Compound  Symmetry  Case  Method  Remark  Result  measured
BaAgBi  P63/mmc  at 1 GPa  DFT (PBEsol)  -  average volume per atom 31.3 Å^3/atom  BaAgBi (P63/mmc) at ambient pressure: volume = 32.39 Å³/atom (diffraction)
K6NBr3  Fm-3m  -  DFT (PBEsol)  -  average volume per atom 38.0 Å^3/atom  -
Bi2TeI  R-3m  -3.6% biaxial strain in the (0001) plane  PBE+D3(BJ)  -  theoretical energy gap 0.00 eV  -
MoW2GeSi5  Cm  -  AM05  doubtful: it includes the strain energy of another functional's geometry  E_form -0.46 eV atom⁻¹  -
NbTaY2O8  C2  [001] axis strained uniaxially by +1.5%  r2SCAN meta-GGA  -  directionally averaged hole effective mass (harmonic mean) 1.753 m₀  -
Nb2CN  Pmmn  -  PW91  -  electronic density of states near the Fermi level (within about 0.2 eV) 0.416 states/eV per atom  -
SrHfO3  P4/mbm  +1.5% uniaxial strain along [110]  r2SCAN meta-GGA  -  mean transverse normal strain -0.250 %  -
Ba2TiTaO6  P4/mmm  -2.4% biaxial strain in the (100) plane  DFT (PBEsol)  -  electronic density of states near the Fermi level (within about 0.2 eV) 0.199 states/eV per atom; strain energy per atom 20.14 meV/atom; half-trace of the in-plane stress tensor (compression negative) -10.52 GPa  -
Ga10Pt2ScY  Pmmm  -  optB88-vdW  -  electronic density of states near the Fermi level (within about 0.4 eV) 0.367 states/eV per atom  -
Sb  P63/mmc  -  MS2  doubtful  electronic density of states near the Fermi level (within about 0.4 eV) 0.455 states/eV per atom  -
NbTaAg2O6  R3  biaxial ε∥ = +1%, (11-20) plane  DFT (PBE)  -  strain energy per atom 1.317 meV/atom; half-trace of the in-plane stress tensor (compression negative) 1.887 GPa  -
Mn2Au3Ni3  P-4m2  -  MACE-MPA-0 (machine-learned potential)  without LO-TO splitting  highest phonon wavenumber at q = 0 (without LO–TO splitting) 228 cm⁻¹  -
Mg3Cd5S7Se  P3m1  on the lattice of Mg3Zn5S7Se  HSE06@PBE  -  theoretical energy gap 2.47 eV  -
NdLaCo10  Pmmm  -  DFT (PBE)  -  net magnetization 1.40 μB/atom  -
rocksalt TaC  Fm-3m  -  r2SCAN meta-GGA  -  electronic density of states near the Fermi level (within about 0.2 eV) 0.299 states/eV per atom; Fermi velocity averaged over the Fermi surface 10.18 10⁵ m/s; G_Hill 227.3 GPa; Young's modulus E in the Hill approximation 557.7 GPa; C11 739.7 GPa; C12 140.7 GPa  shear modulus = 220 GPa (B1, 300 K), Young's modulus = 537 GPa (face-centered cubic), C11 = 595 GPa (B1, single crystal, ultrasonics), C12 = 150 GPa (B1, single crystal, neutron data)
Al4C2Si  R3m  -  r2SCAN meta-GGA  -  average volume per atom 13.8 Å^3/atom  -
NaAsSeTe  R3m  in the unit cell of NaSbSeTe  HSE06@PBE  -  theoretical Eg (direct) 1.609 eV  -
NaBiS2  R-3m  -1.6% biaxial strain in the (0001) plane  DFT-LDA  -  theoretical energy gap 1.50 eV  NaBiS2 (alloy, Fm-3m): band gap = 1.4 eV (nanostructure, optical absorption)
hexagonal-diamond Ge  P63/mmc  -  MACE-MPA-0 (machine-learned potential)  -  C44 41.48 GPa  -
PbGe3  Cmcm  on the lattice of SnGe3  DFT-LDA  -  min. optical phonon freq. at Γ (imag. as negative) 21.41 cm⁻¹  -
AlGa  C2/m  biaxial ε∥ = +1%, (001) plane  r2SCAN meta-GGA  -  average volume per atom 16.7 Å^3/atom  -
scheelite-type ThGeO4  -  biaxial ε∥ = +1.5%, (001) plane  r2SCAN+D3(BJ)  -  CBM effective mass 0.65 m₀  -
Sn2CuAg5  Pmm2  -  DFT (PBEsol)  without LO-TO splitting  highest phonon wavenumber at q = 0 (without LO–TO splitting) 167 cm⁻¹  -
SnSiO4  F-43m  -  SevenNet-0 (machine-learned potential)  -  isotropic aggregate VP 7.232 km s⁻¹; isotropic aggregate VS 3.049 km s⁻¹; elastic Debye temperature θD 361.7 K  -